Simulation summary

Crystal & Space group & Case & expt. & Method & Remark & Result \\
\hline
Pd3SeS5 & R3 & on the lattice of Pt3SeS5 & - & r²SCAN+D3(BJ) & - & mean distance to the nearest neighbour 2.405 Å; mean distance from the Pd site to its 6 nearest neighbours 2.414 Å \\
C$_{6}$H$_{8}$FNO$_{2}$ & P4$_{1}$, #76 & - & volume 8.45 Å³/atom (150 K, diffraction) & rVV10 & - & volume 8.1 Å³/atom \\
Cu$_{2}$Au$_{3}$Sn & Cmmm, #65 & - & - & HSE12s & - & volume 16.7 Å³/atom \\
zirconium triselenide & P2$_{1}$/m, #11 & -0.8% [001] uniaxial strain & unstrained ZrSe3 (P21/m): volume 23.74 Å³/atom (diffraction) & HSE06+D3 & - & volume 24.0 Å³/atom \\
MnRh2Cu6 & C2/m & - & - & DFT-PBEsol & - & volume 12.0 Å³/atom \\
hafnium orthosilicate & Cmmm, #65 & (010) biaxial strain, ε = -2.4% & - & DFT-PBEsol & - & hole mass (harmonic mean over directions) 1.682 m_e; mean in-plane stress, positive in tension -21.21 GPa \\
Fe$_{4}$Ni$_{3}$Pt$_{2}$ & Imm2, #44 & - & - & PET-OMat-S (machine-learned potential) & - & volume 12.5 Å³/atom \\
Ti$_{3}$Pt$_{2}$NiSi$_{3}$ & Cc, #9 & - & - & DFT-HSE06 & - & density 7.902 g/cm³; mean distance to the nearest neighbour 2.439 Å; lattice constant a 7.032 Å; lattice constant b 12.19 Å; lattice constant c 7.034 Å; β of the conventional cell 109.4 ° \\
TaTi$_{2}$Se$_{4}$Te$_{2}$ & P3m1, #156 & (0001) biaxial strain, ε = -1% & - & DFT (LDA) & doubtful: the average over energy may be far from the value at the Fermi level itself, and can even change the other way & density of states within about 0.2 eV of the Fermi level 0.848 states/eV per atom \\
SrCaSnGeSe4 & P1 & - & - & DFT-HSE06 & - & energy relative to the P2/m order -30.14 meV/atom \\
stannite Cu2HgSiTe4 & I-42m & at 1 GPa & - & DFT-HSE06 & - & computed smallest direct gap 0.919 eV \\
BeCu2SiTeSe3 & P1 & - & - & BEEF-vdW & - & computed band gap 0.99 eV \\